Compound  Space group  Case  experimental value  Functional  Remark  Result
La2NiCu3Si4  P-4m2  -  -  DFT-PBEsol  -  lattice parameter a 4.108 Å; lattice parameter c 9.711 Å
TaMoNiAl  F-43m  substitutional Re impurity at the Mo site, dopant: Re, 12.5%  -  DFT-r2SCAN  -  lattice parameter a 6.162 Å; average bond length at the dopant site (8 nearest neighbors) 2.658 Å; relative change in volume per atom -0.198 %
Sr3CuPtO6  C2/c  substitutional In impurity at the Pt site, 1 of 4 replaced  -  DFT-r2SCAN  not the ground state  lattice parameter a 9.392 Å; lattice parameter b 9.822 Å; lattice parameter c 6.706 Å; average bond length at the dopant site (6 nearest neighbors) 2.158 Å; relative change in volume per atom 1.580 %
BaN6  P21/m  Ge substituting for N (site 5 of 6), 1 in 48  -  DFT-HSE06  -  lattice parameter a 5.493 Å; lattice parameter b 4.382 Å; lattice parameter c 9.918 Å; average bond length at the dopant site (2 nearest neighbors) 1.727 Å; relative change in volume per atom 2.121 %
PdCu4In  F-43m  substitutional Sn impurity at the In site, 1 of 4 replaced  -  DFT-r2SCAN  -  lattice parameter a 6.875 Å; average bond length at the dopant site (16 nearest neighbors) 2.890 Å; relative change in volume per atom 0.226 %
MgRh2NiN  P4/mmm  Mn substituting for Ni, 1 in 6  -  DFT-PBEsol  -  lattice parameter a 4.050 Å; lattice parameter c 3.721 Å; average bond length at the dopant site (2 nearest neighbors) 1.882 Å; relative change in volume per atom 0.379 %
gamma′-Ni3Al  Pm-3m  Fe substituting for Ni, 1 in 24  -  DFT-r2SCAN  -  lattice parameter a 3.533 Å; average bond length at the dopant site (12 nearest neighbors) 2.510 Å; relative change in volume per atom 0.607 %
ZnO  I4/m  -  ZnO (zincite, P63mc): density = 5.68 g/cm³ (from specific gravity)  DFT-HSE06  -  lattice parameter a 8.238 Å; lattice parameter c 3.371 Å; mass density 4.726 g cm⁻³; average nearest-neighbor distance ⟨dNN⟩ 1.913 Å; minimum nearest-neighbour distance 1.913 Å
Hf6PtAl2  P-62m  -  a = 7.905, c = 3.344 Å (polycrystal, X-ray powder diffraction)  DFT-r2SCAN  -  lattice parameter a 7.917 Å; lattice parameter c 3.339 Å
CaNiPt3O8  R-3m  -  -  DFT-HSE06  -  lattice parameter a 6.142 Å; lattice parameter c 16.41 Å
antiperovskite Fe3PtN  -  -  a = 3.857 Å (cubic, 293 K)  DFT-r2SCAN  -  lattice parameter a 3.852 Å; mass density 10.94 g cm⁻³; average nearest-neighbor distance ⟨dNN⟩ 2.086 Å; mean nearest-neighbour (NN) distance of platinum for a coordination number of 12 2.724 Å
Sr12Cd8GeP15  Cm  -  -  DFT-r2SCAN  -  lattice parameter a 13.91 Å; lattice parameter b 8.687 Å; lattice parameter c 16.15 Å
wolframite-type MgWO4  P2/c  -  a = 4.689, b = 5.675, c = 4.929 Å (on the paper's own axes)  DFT-HSE06  -  lattice parameter a 4.691 Å; lattice parameter b 5.685 Å; lattice parameter c 4.918 Å
SrIrGe3  I4mm  -  -  DFT-r2SCAN  -  lattice parameter a 4.477 Å; lattice parameter c 10.10 Å
NaSr2TlCl6  R3  -  -  DFT-r2SCAN  -  lattice parameter a 7.474 Å; lattice parameter c 19.62 Å
rhombohedral Ba2BiTaO6  -  substitutional Cr impurity at the Ta site, 1 of 4 replaced  -  DFT-r2SCAN  -  lattice parameter a 6.034 Å; lattice parameter c 14.65 Å; average bond length at the dopant site (6 nearest neighbors) 1.935 Å; relative change in volume per atom -2.375 %
montroydite (HgO)  Pnma  -  a = 6.613, b = 5.521, c = 3.522 Å (diffraction, on the paper's own axes), density = 11.2 g/cm³ (montroydite, synthetic)  r2SCAN+D3(BJ)  -  lattice parameter a 6.687 Å; lattice parameter b 5.492 Å; lattice parameter c 3.535 Å; mass density 11.08 g cm⁻³; average nearest-neighbor distance ⟨dNN⟩ 2.057 Å; mean nearest-neighbour (NN) distance of mercury for a coordination number of 2 2.060 Å
Pt6ZnSb  P4/mmm  -  -  DFT-r2SCAN  -  lattice parameter a 3.964 Å; lattice parameter c 7.960 Å
MgMnF4  P21/c  O substituting for F (next to 1 Mg and 2 Mn), 1 in 24  -  DFT-HSE06  -  lattice parameter a 5.724 Å; lattice parameter b 4.769 Å; lattice parameter c 5.674 Å; average bond length at the dopant site (3 nearest neighbors) 1.930 Å; relative change in volume per atom -1.250 %
BeSnPAs  Cc  B substituting for Be, 1 in 8  -  DFT-r2SCAN  -  lattice parameter a 7.773 Å; lattice parameter b 7.833 Å; lattice parameter c 6.666 Å; average bond length at the dopant site (4 nearest neighbors) 2.070 Å; relative change in volume per atom -1.363 %
Mg3In2SnO8  Cm  -  -  DFT-r2SCAN  -  lattice parameter a 17.31 Å; lattice parameter b 3.407 Å; lattice parameter c 5.888 Å
Ni2ZnAl2  P4/mbm  substitutional Li impurity at the Zn site, dopant: Li, 25%  -  DFT-r2SCAN  -  lattice parameter a 6.725 Å; lattice parameter c 2.818 Å; average bond length at the dopant site (14 nearest neighbors) 2.810 Å; relative change in volume per atom 0.095 %
K2BaMnV2O8  P-3m1  -  a = 5.734, c = 7.386 Å (293 K, diffraction)  DFT-HSE06  -  lattice parameter a 5.721 Å; lattice parameter c 7.372 Å
Cd4SSe2Te  R3m  -  -  DFT-r2SCAN  -  lattice parameter a 4.365 Å; lattice parameter c 85.64 Å